Simulation summary

At the PBE0@PBE level, antifluorite disodium selenide (+1% biaxial strain in the (111) plane, other dimensions held) shows a calculated band gap of 3.6 eV.

Experimentally, TiO2 (rutile, P42/mnm) at ambient pressure has a shear modulus of 108.1 GPa. Experimentally, TiO2 (tetragonal) at ambient pressure has a Young's modulus of 287 GPa (293 K, polycrystal average from single-crystal data). According to PET-OMAD-S (machine-learned potential), anatase titanium(IV) oxide (I41/amd, tetragonal) (at 5 GPa) has a shear modulus (Hill average) of 56.69 GPa, a Young's modulus (Hill average) of 155.2 GPa, an elastic constant C11 of 399.3 GPa, an elastic constant C12 of 148.6 GPa, an elastic constant C13 of 155.6 GPa and an elastic constant C33 of 189.8 GPa.

At the PBE level, Al3GaAs4 (P-43m, cubic) shows a volume of 24 Å³/atom.

According to LDA, Hf2VB6 (R-3m) has an energy of formation of -0.9 eV/atom.

As measured, unstrained BaSe (NaCl structure, Fm-3m) has a band gap of 3.42 eV (2 K, indirect, X-Gamma). At the HSE06@PBE level, rock-salt barium monoselenide (Fm-3m, cubic) (-1.5% uniaxial strain along [110]) shows a calculated band gap of 2.7 eV.

At the GLLB-SC level, delafossite CuAlO2 (R-3m) shows a calculated smallest direct gap of 4.508 eV.

According to PBE, B1 lanthanum monosulphide has a density of states within about 0.2 eV of the Fermi level of 0.578 states/eV per atom and a mean Fermi velocity of 6.905 10⁵ m/s.

At the PBEsol level, vacancy-ordered double perovskite rubidium hexachlorostannate(IV) (Fm-3m, cubic) (at 1.5 GPa) shows a lowest optical phonon at the zone centre (negative if imaginary) of 36.46 cm⁻¹.

Experiment gives Sc3AlC (Pm-3m) a = 4.48 Å (powder). At the PBEsol level, antiperovskite Sc3AlC (Pm-3m, cubic) shows a density of 3.230 g/cm³, a mean distance to the nearest neighbour of 2.421 Å, a lattice constant a of 4.471 Å and a mean distance from the Sc site to its 2 nearest neighbours of 2.236 Å.

At the PBE level, SnSi2 (P3m1, trigonal) shows a volume of 25 Å³/atom.

According to PBEsol, ScAlN2 (P4/mmm, tetragonal) (+2.4% uniaxial strain along [110]) has a hole mass (harmonic mean over directions) of 0.282 m_e, a shear modulus (Hill average) of 171.0 GPa, a Young's modulus (Hill average) of 405.0 GPa, an energy relative to the unstrained cell of 5.759 meV/atom and a uniaxial stress, positive in tension of 7.601 GPa.

At the PET-OMat-S (machine-learned potential) level, RuCoSi2 (P4/mmm, tetragonal) shows a bulk modulus of 223 GPa.